formula	symmetry	case	observed	theory	remark	result
Cu₂CdSiS₂Se₂	#42	-	-	DFT (PBEsol)	-	mean electron effective mass 0.13 m_e
MnIrCoSn	#216	-	-	TPSS	-	volume 14.5 Å³/atom
Sc₂NiGaO₆	#146	-	-	PBEsol+SOC	-	density of states within about 0.2 eV of the Fermi level 0.335 states/eV per atom; largest spin moment on one atom 0.739 μB; largest orbital moment on one atom, in size 0.056 μB
ZrFeRhTl	F-43m	-	-	vdW-DF3-opt1	-	density of states within about 0.2 eV of the Fermi level 0.312 states/eV per atom; mean Fermi velocity 2.671 10⁵ m/s
PbZn₄Se₅	#119	-	-	HSE06 hybrid DFT	-	calculated smallest direct gap 2.006 eV
Ga₅Al₃N₅As₃	#6	-	-	PET-OMat-S (machine-learned potential)	-	lowest optical phonon at the zone centre (negative if imaginary) 60.62 cm⁻¹
ordered ZrS₀.₂Se₀.₈Te	#156	-	-	r2SCAN+rVV10	-	density of states within about 0.4 eV of the Fermi level 0.256 states/eV per atom
HfPtGe	#186	-	-	DFT (PBEsol)	-	bulk modulus 160 GPa
C₆H₄Br₂O₂S	#7	-	-	r2SCAN+D3(BJ)	doubtful	mean electron effective mass 1.00 m_e
Be2ZnHg5S8	C2	-	-	MACE-MPA-0 (machine-learned potential)	-	shear modulus (Hill average) 23.80 GPa; Young's modulus (Hill average) 62.92 GPa; Poisson's ratio (Hill average) 0.322; longitudinal speed of sound in a polycrystal 3.792 km/s; transverse speed of sound in a polycrystal 1.943 km/s; elastic Debye temperature 230.9 K
CH₆BF₄N₃	#160	at 3 GPa	CH6BF4N3 (R3m) at ambient pressure: volume 9.73 Å³/atom (diffraction)	PBEsol+D3(BJ)	-	volume 7.5 Å³/atom
post-perovskite Ga₂O₃	-	-	Ga2O3 (β, monoclinic, C2/m): formation enthalpy -1089.1 kJ/mol	SevenNet-0 (machine-learned potential)	-	formation energy -1.63 eV/atom